{"compound": "Rb2CuCl4", "space_group": "Cmce", "method": "r²SCAN+rVV10", "elastic stiffness c33 [GPa]": 35.2, "elastic stiffness c44 [GPa]": 15.8, "elastic stiffness c66 [GPa]": 4.5}
{"compound": "chromium germanium carbide MAX phase", "method": "PET-OMat, Reuss's bound at 300 K, on a structure that the potential relaxed and DFT didn't", "bulk modulus [GPa]": 162, "observed": "bulk modulus = 165 GPa (sound velocities)"}
{"compound": "Mn2 Mo3 O8", "space_group": "P63mc, No. 186", "method": "HSEsol", "length of lattice vector a [Å]": 5.720, "c-axis length [Å]": 10.220, "observed": "a = 5.797 Å (Zn2Mo3O8 type, hexagonal)"}
{"compound": "rhodochrosite (MnCO3)", "space_group": "R-3c", "method": "HSEsol", "length of lattice vector a [Å]": 4.738, "c-axis length [Å]": 15.453, "observed": "a = 4.768, c = 15.635 Å (rhodochrosite, single crystal, X-ray diffraction)"}
{"compound": "B2 PdAl", "space_group": "Pm-3m, No. 221", "method": "LDA", "atomic volume [Å³ per atom]": 13.7}
{"compound": "calcite-type vanadium borate", "method": "MS2", "net magnetization [μB per atom]": 0.40, "observed": "net moment = 0.362 μB/atom (from static magnetisation)"}
{"compound": "Ba1 Hg1 S2", "space_group": "Pmc21, No. 26", "system": "on the r2SCAN+rVV10 structure", "method": "HSE06 with spin-orbit coupling", "computed bandgap [eV]": 1.94}
{"compound": "ErPdBi", "space_group": "F-43m", "method": "HSEsol", "remark": "4f levels left out", "computed bandgap [eV]": 0.26}
{"compound": "CuH (copper(I) hydride)", "space_group": "P63mc, No. 186", "method": "OFR2", "atomic volume [Å³ per atom]": 7.8, "observed": "volume = 8.36 Å³/atom (diffraction)"}
{"compound": "Ho1 Ir1", "space_group": "Pm-3m, No. 221", "method": "PBEsol", "remark": "4f moments left out", "spin moment of iridium [μ_B]": 0.00}
{"compound": "Cs1 O8 Te3 Y1", "space_group": "R-3, No. 148", "method": "BEEF-vdW", "ΔHf [eV/atom]": -1.72}
{"compound": "Ba1 Hg1 Se2", "space_group": "Pmc21, No. 26", "method": "RPBE", "length of lattice vector a [Å]": 4.505, "lattice constant b [Å]": 15.474, "c-axis length [Å]": 7.873, "observed": "a = 4.358, b = 14.881, c = 7.59 Å (153 K, diffraction, on the paper's own axes)"}
{"compound": "wolframite InTaO4", "space_group": "P2/c", "method": "revPBE", "bulk modulus [GPa]": 159, "observed": "bulk modulus = 179 GPa (wolframite)"}
{"compound": "cubic cadmium(II) fluoride", "method": "revPBE", "longitudinal sound velocity [km/s]": 4.37, "transverse sound velocity vt [km/s]": 1.95, "θD [K]": 256, "observed": "longitudinal speed of sound = 4.829 km/s (fluorite, 295 K, Hill average of single-crystal constants, ultrasonic pulse), transverse speed of sound = 2.26 km/s (fluorite, 295 K, Hill average of single-crystal constants, ultrasonic pulse), Debye temperature = 321.9 K (fluorite, 295 K, from elastic constants, Hill average of single-crystal constants, ultrasonic pulse)"}
{"compound": "Ni2B (dinickel boride)", "space_group": "I4/mcm, No. 140", "system": "on the r2SCAN structure", "method": "RPA", "ΔHf [eV/atom]": -0.22, "observed": "formation enthalpy = -63.8 kJ/mol (tetragonal, 298 K)"}
{"compound": "post-perovskite calcium iridate", "method": "rev-vdW-DF2", "remark": "in its own antiferromagnetic order", "net magnetization [μB per atom]": 0.00, "observed": "saturation moment per atom = 0.008 μB (polycrystal, 5 K, SQUID magnetometry)"}
{"compound": "α-tin", "method": "OFR2", "remark": "the same as without the splitting, since it has no polar mode", "highest vibrational frequency at Γ including longitudinal-transverse optical splitting [1/cm]": 186, "observed": "zone-centre LO phonon = 197 cm⁻¹ (α, 300 K)"}
{"compound": "La2Ti2O7", "space_group": "P21", "method": "r²SCAN", "ΔHf [eV/atom]": -3.64}
{"compound": "ZrSe3 (zirconium triselenide)", "space_group": "P21/m, No. 11", "method": "r²SCANh", "computed direct gap Eg^dir [eV]": 1.53}
{"compound": "half-Heusler MnNiSb", "space_group": "F-43m", "method": "r²SCAN+rVV10, corrected for spin-orbit coupling", "ΔHf [eV/atom]": -0.38}
{"compound": "cubic lutetium(III) oxide", "method": "vdW-DF3-opt2", "length of lattice vector a [Å]": 10.379, "observed": "a = 10.391 Å"}
{"compound": "cubic Laves phase cerium dialuminide", "method": "LDA", "atomic volume [Å³ per atom]": 19.8, "observed": "volume = 21.74 Å³/atom (diffraction)"}
{"compound": "Ag2 I3 O11 V1", "space_group": "Pbca, No. 61", "method": "r²SCAN+rVV10", "crystal cohesive energy [eV/atom]": 3.56}
{"compound": "tetragonal spinel lithium zinc niobate", "method": "r²SCAN+rVV10", "static dielectric constant κ": 15.8, "observed": "static permittivity = 15.6 (powder, microwave dielectric measurement)"}
{"compound": "Tb3Fe5O12 garnet", "method": "revPBE", "ΔHf [eV/atom]": -2.04}
{"compound": "Ag1 Bi1 P2 Se6", "space_group": "R-3, No. 148", "method": "r²SCAN-L", "computed direct gap Eg^dir [eV]": 1.61, "observed": "smallest direct gap = 1.67 eV (20 K, micro-thermoreflectance)"}
{"compound": "KFeO2 (potassium ferrite)", "space_group": "Pbca, No. 61", "method": "revPBE", "remark": "in its own antiferromagnetic order", "net magnetization [μB per atom]": 0.00}
{"compound": "rock-salt titanium mononitride", "space_group": "Fm-3m, No. 225", "method": "optB86b-vdW", "polycrystalline shear modulus G [GPa]": 196, "Young's modulus of a randomly oriented polycrystal [GPa]": 481, "effective isotropic Poisson ratio": 0.225, "elastic stiffness c11 [GPa]": 626, "elastic stiffness c12 [GPa]": 125, "elastic stiffness c13 [GPa]": 125, "observed": "shear modulus = 176.2 GPa, Young's modulus = 350 GPa, Poisson's ratio = 0.25, C11 = 625 GPa (cubic), C12 = 165 GPa (cubic)"}
{"compound": "Ba3 Ho2 P4 S16", "space_group": "Pbcn, No. 60", "method": "LAK", "length of lattice vector a [Å]": 19.446, "lattice constant b [Å]": 10.400, "c-axis length [Å]": 12.780, "observed": "a = 19.088, b = 10.248, c = 12.565 Å (293 K, diffraction, on the paper's own axes)"}
{"compound": "half-Heusler hafnium nickel tin", "space_group": "F-43m, No. 216", "method": "B3LYP", "polycrystalline shear modulus G [GPa]": 77.9, "Young's modulus of a randomly oriented polycrystal [GPa]": 194, "effective isotropic Poisson ratio": 0.244, "elastic stiffness c11 [GPa]": 235, "elastic stiffness c12 [GPa]": 72.2, "elastic stiffness c13 [GPa]": 72.2, "observed": "shear modulus = 65.9 GPa (half-Heusler, isotropic polycrystal, printed as c44, RUS), Young's modulus = 161.1 GPa (half-Heusler, polycrystal, hot-pressed, RUS), Poisson's ratio = 0.223 (half-Heusler, polycrystal, hot-pressed)"}
{"compound": "MnP-type platinum silicide", "method": "vdW-DF2", "atomic volume [Å³ per atom]": 17.2, "observed": "volume = 14.79 Å³/atom (diffraction)"}
{"compound": "δ-niobium mononitride", "method": "PBE0", "bulk modulus [GPa]": 348, "observed": "bulk modulus = 319 GPa (on a polycrystal)"}